Calculations on cubic W$_3$Pb (Pm-3n) with DFT-PBEsol yield a Poisson's ratio (Hill average) of 0.333, a longitudinal speed of sound in a polycrystal of 4.480 km/s, a transverse speed of sound in a polycrystal of 2.241 km/s and an elastic Debye temperature of 290.9 K.
With DFT (r2SCAN), we obtain for TaAsSe (Immm) a volume of 18.9 Å³ per atom.
Calculations on orthorhombic Zr$_2$Ag$_2$Ga$_3$Sn (Fmmm) with DFT-PBEsol yield a density of states within about 0.2 eV of the Fermi level of 0.376 states/eV per atom, a shear modulus (Hill average) of 55.28 GPa, a Young's modulus (Hill average) of 142.6 GPa, a Poisson's ratio (Hill average) of 0.290, a longitudinal speed of sound in a polycrystal of 4.720 km/s and a transverse speed of sound in a polycrystal of 2.567 km/s.
Calculations on rhombohedral Co$_5$In$_2$Ni (R3m) (biaxial ε$_∥$ = +2%, (10-10) plane) with DFT-PBEsol yield a strain normal to the (10-10) plane of -2.244 %.
With HSE06+D3, we obtain for urea (CH4N2O) (P-421m) (at 4 GPa) a lowest optical phonon at the zone centre (negative if imaginary) of -43.85 cm⁻¹.
Experimentally, unstrained SrAl2O4 (P21) has an optical gap of 6.5 eV (onset of fundamental absorption in VUV spectra). Calculations on monoclinic SrAl$_2$O$_4$ (biaxial ε$_∥$ = -1.5%, (100) plane) with hybrid DFT (HSE06) yield a theoretical smallest direct gap of 6.111 eV.
Calculations on Al2Se5 (C2/m) (at 4.5 GPa) with r2SCAN+rVV10 yield a mean electron mass of 0.25 electron masses.
With MACE-MPA-0 (machine-learned potential), we obtain for orthorhombic ZrV$_5$ (Cmmm) a volume of 15.1 Å³ per atom.
Calculations on Ta3Al (P4/mmm) with WC yield a density of states within about 0.2 eV of the Fermi level of 0.636 states/eV per atom.
Calculations on hexagonal Mo$_3$VS$_8$ (P-6m2) (biaxial ε$_∥$ = +1.5%, (0001) plane) with HSE06+D3(BJ) yield a net moment of 0.08 μB per atom.
With MACE-MPA-0 (machine-learned potential), we obtain for triclinic BeHgSe2Te2Zn2 (P1) a volume of 26.2 Å³ per atom.
Experimentally, AgSbS2 (C2/c) has a = 12.859, c = 13.227 Å (295 K, powder XRD, on the paper's own axes). Experimentally, unstrained AgSbS2 (miargyrite, C2/c) has a density of 5.25 g/cm³ (specific gravity of mineral). Calculations on α-AgSbS$_2$ (C2/c) (biaxial ε$_∥$ = -2.4%, (100) plane) with DFT (r2SCAN) yield a lattice constant a of 13.08 Å, a lattice constant b of 4.504 Å, a lattice constant c of 12.95 Å, a density of 5.164 g/cm³, a mean distance to the nearest neighbour of 2.457 Å and a shortest distance from S to its first shell of neighbours of 2.386 Å.
With r2SCAN+rVV10, we obtain for NaScSn2O6 (P4/mmm) a volume of 12.5 Å³ per atom.
Calculations on orthorhombic WMn$_2$AlB$_4$ (Pmmm) (in the unit cell of CrMn$_2$AlB$_4$) with MACE-MPA-0 (machine-learned potential) yield a shear modulus (Hill average) of 181.7 GPa, a Young's modulus (Hill average) of 460.7 GPa, a Poisson's ratio (Hill average) of 0.268, a longitudinal speed of sound in a polycrystal of 8.055 km/s, a transverse speed of sound in a polycrystal of 4.538 km/s and an elastic Debye temperature of 734.8 K.
Calculations on cubic Sn$_2$MnReO$_6$ (Fm-3m) with CHGNet 0.3.0 (machine-learned potential) yield a volume of 13.6 Å³ per atom.
With DFT (r2SCAN), we obtain for hexagonal ordered Cu$_5$Al$_{0.5}$In$_{0.5}$ (P-62m) (remark: doubtful) a refractive index at 589 nm of 0.987.